{"compound": "rhombohedral Ag3 Na1 S8 Sc4", "space_group": "R3m", "method": "HSE06 hybrid DFT", "theoretical energy band gap [eV]": 1.66}
{"compound": "monoclinic Bi1 O4 Ta1", "space_group": "C2/c", "method": "HSE06 hybrid DFT", "theoretical energy band gap [eV]": 4.18, "expt.": "Bi1 O4 Ta1 (phase not stated): band gap = 2.7 eV"}
{"compound": "monoclinic Sc1 Se2 Te2 Y1", "space_group": "C2/c", "method": "r2SCAN meta-GGA", "theoretical energy band gap [eV]": 0.77}
{"compound": "monoclinic O7 P2 V1", "space_group": "P2_1/c", "method": "HSE06 hybrid DFT", "theoretical energy band gap [eV]": 2.75}
{"compound": "Bi2Se2S", "space_group": "Pnma", "method": "r2SCAN meta-GGA", "theoretical energy band gap [eV]": 1.36}
{"compound": "orthorhombic ordered CdSb0.5As0.5", "space_group": "Pca2_1", "method": "HSE06 hybrid DFT", "theoretical energy band gap [eV]": 0.43}
{"compound": "rhombohedral Co2 Cu2 Sb4 Ti3", "space_group": "R-3m", "method": "r2SCAN meta-GGA", "theoretical energy band gap [eV]": 0.00}
{"compound": "RbBaSb", "space_group": "Pnma", "method": "HSE06 hybrid DFT", "theoretical energy band gap [eV]": 1.72}
{"compound": "cubic Ga1 Li2 Mg1", "space_group": "F-43m", "method": "r2SCAN meta-GGA", "theoretical energy band gap [eV]": 0.00}
{"compound": "orthorhombic Ba1 Ge1 Sr1", "space_group": "Pnma", "method": "HSE06 hybrid DFT", "theoretical energy band gap [eV]": 0.33}
{"compound": "trigonal O12 Sr9 Y2", "space_group": "P-3m1", "method": "DD-r²SCANH with spin-orbit coupling", "theoretical energy band gap [eV]": 6.05}
{"compound": "monoclinic Ga1 P1", "space_group": "Cm", "method": "r2SCAN meta-GGA", "theoretical energy band gap [eV]": 1.19, "expt.": "Ga1 P1 (cubic, F-43m): band gap = 2.26 eV (300 K)"}
{"compound": "In2Ta4O11", "space_group": "R-3c", "method": "r2SCAN meta-GGA", "theoretical energy band gap [eV]": 1.09}
{"compound": "orthorhombic ordered Na1.5Li1.5As", "space_group": "Cmce", "method": "HSE06 hybrid DFT", "theoretical energy band gap [eV]": 1.36}
{"compound": "monoclinic Cs1 In1 Se2", "space_group": "C2/c", "method": "HSE06 hybrid DFT", "theoretical energy band gap [eV]": 2.71, "expt.": "Cs1 In1 Se2 (phase not stated): band gap = 2.81 eV"}
{"compound": "trigonal H3 Se1 Ti2", "space_group": "P-3m1", "method": "r2SCAN meta-GGA", "theoretical energy band gap [eV]": 0.00}
{"compound": "orthorhombic O2 Sr1", "space_group": "Immm", "method": "HSE06 hybrid DFT", "theoretical energy band gap [eV]": 4.25}
{"compound": "orthorhombic Cs2 Li1 O4 V1", "space_group": "Cmc2_1", "method": "G0W0 with spin-orbit coupling", "theoretical energy band gap [eV]": 6.78, "expt.": "band gap = 3.7 eV (orthorhombic Cmc21, powder, UV-vis-NIR diffuse reflectance)"}
{"compound": "c-Zr3N4", "space_group": "I-43d", "method": "r2SCAN meta-GGA", "theoretical energy band gap [eV]": 1.00, "expt.": "band gap = 1.6 eV (cubic (c-Zr3N4))"}
{"compound": "tetragonal Pt1 S4 Si1 Tl2", "space_group": "I4/mcm", "method": "G0W0 with spin-orbit coupling", "theoretical energy band gap [eV]": 0.92}
{"compound": "BNH", "space_group": "C2/m", "method": "r²SCAN+rVV10", "theoretical energy band gap [eV]": 5.13}
{"compound": "hexagonal In1 S1", "space_group": "P6_3/mmc", "method": "HSE06 hybrid DFT", "theoretical energy band gap [eV]": 1.70, "expt.": "In1 S1 (orthorhombic, Pnnm): band gap = 2.11 eV (single crystal, 10 K, optical absorption)"}
{"compound": "hexagonal Cs1 Ta1 Te3", "space_group": "P6_3/mmc", "method": "HSE06 hybrid DFT", "theoretical energy band gap [eV]": 0.00}
{"compound": "tetragonal Li1 O4 Ti1 W1", "space_group": "P4_122", "method": "r²SCANh", "theoretical energy band gap [eV]": 0.00}